Calculated properties

[DFT-HSE06] LiCa2NSe (P4/mmm, No. 123), C_N center, site fraction 1/8: computed ε(lowest unoccupied) − ε(highest occupied) = 0.000 eV, net spin magnetic moment per cell = 1 Bohr magnetons, largest single-site spin moment (m_max) = 0.555 Bohr magnetons
[DFT-HSE06] Y4N2STe2(010) (C2/m, No. 12), 7.9 Å thin film: electron affinity (EA) = 2.58 eV
[DFT-HSE06] CoNi2Pt2Pd (I-4m2): net magnetization = 0.78 μ_B/atom
[DFT-PBEsol] LaAu5 (P6/mmm, No. 191), Ta_La center, site fraction 1/6: substitution energy E_sub = 4.65 eV
[r2SCAN+SOC] GaAl4PSb4(100) (Imm2, No. 44), 8.5 Å thin film (remark: doubtful: it includes the strain energy of another functional's geometry): γ_surf = 0.63 J m-2
[EAM (force field)] Pd4Au3(110) (Immm, No. 71), 11.4 Å thin film: γ_surf = 1.24 J m-2
[DFT-HSE06] Hf2S3, thin film exposing the (010) face, thickness of about 11 Å, with substitution of the outermost S by O: computed band-gap energy = 0.00 eV
[HISS] Ti4MnIr, (110) film, about 8 Å thick, with Co for the outermost Ir: computed band-gap energy = 0.00 eV
[PET-MAD-S 1.6 (machine-learned potential)] Mg3Au2Zn4(010) (C2/m, No. 12), 6.4 Å thin film: γ_surf = 1.06 J m-2
[PBEsol+SOC] O1-nickel dioxide, Te_Ni center, site fraction 1/9 (remark: doubtful: the moment doesn't fit the electron count, so bands are partly filled on this k-mesh): net spin magnetic moment per cell = 0.821 Bohr magnetons, largest single-site spin moment (m_max) = 0.086 Bohr magnetons, largest absolute orbital contribution to an atom's magnetic moment = 0.005 Bohr magnetons
[HSE12s] Ga5Al7 (C2/m), neutral Al vacancy (next to 6 Al and 6 Ga), 36-atom cell: density of states within about 0.4 eV of the Fermi energy = 0.335 states/eV per atom
[PET-OMat-S (machine-learned potential)] Co3AlSi5 (P-1, No. 2), V_Al^{0} center, 36-atom supercell, referenced to the pure elements: energy of formation = 1.77 eV
[DFT-PBEsol] SrW2O6 (C2/m, No. 12), V_O^{0} center (site 1 of 2), 27-site supercell: density of states within about 0.4 eV of the Fermi energy = 0.124 states/eV per atom
[EV93] Sr3V2O8 (R-3m), As substituting for O (2-fold site), 1 in 16: net spin magnetic moment per cell = 1.002 Bohr magnetons, largest single-site spin moment (m_max) = 0.358 Bohr magnetons
[DFT (LDA)] FeCo3Ni8 (P-31m): density of states within about 0.4 eV of the Fermi energy = 1.188 states/eV per atom, spin polarization P close to the Fermi level = -56.56 %, largest single-site spin moment (m_max) = 2.588 Bohr magnetons
[DFT-PBEsol] Bi4SeS (P-3m1, No. 164), I_Se center, site fraction 1/6: density of states within about 0.4 eV of the Fermi energy = 0.406 states/eV per atom
[DFT-r2SCAN] TiTaRu2 (Cmmm, No. 65): density of states within about 0.4 eV of the Fermi energy = 0.955 states/eV per atom
[r2SCAN+rVV10] Ca4Au2Ge (R-3m), (10-11) surface, 4.3 Å film: computed band-gap energy = 0.00 eV
[DFT-r2SCAN] Ta2Mo13 (P-1, No. 2), V_Mo^{0} center (site 4 of 7), supercell of 30 atoms, under molybdenum-rich conditions: energy of formation = 3.61 eV
[rev-vdW-DF2] In3GaSe2S2 (Cm, No. 8): mean atomic volume = 24.6 Å^3/atom
[DD-r2SCANH] GaAl5P6 (P-4m2, No. 115), V_P^{0} center (site 2 of 3), 48-site supercell (remark: doubtful): computed largest eigenvalue gap in the neighborhood of the Fermi level = 1.199 eV, net spin magnetic moment per cell = 1 Bohr magnetons
[vdW-DF3-opt1] Hf6InAl (P4/mmm), Cd substituting for Al, 1 in 4: density of states within about 0.4 eV of the Fermi energy = 0.787 states/eV per atom
[DFT-HSE06] orthorhombic copper germanate, Te_Ge center, site fraction 1/6 (remark: not the ground state): computed largest eigenvalue gap in the neighborhood of the Fermi level = 2.389 eV, computed ε(lowest unoccupied) − ε(highest occupied) = 2.389 eV, net spin magnetic moment per cell = 6 Bohr magnetons, largest single-site spin moment (m_max) = 0.778 Bohr magnetons [experimental value: undoped CuGeO3 (Pmma): optical gap = 3.5 eV (roughly, at an unstated temperature, from the absorption edge)]
[DFT-r2SCAN] Au4InSn2 (Pbam, No. 55), Hg_In center, site fraction 1/4 (remark: doubtful): density of states within about 0.4 eV of the Fermi energy = 0.287 states/eV per atom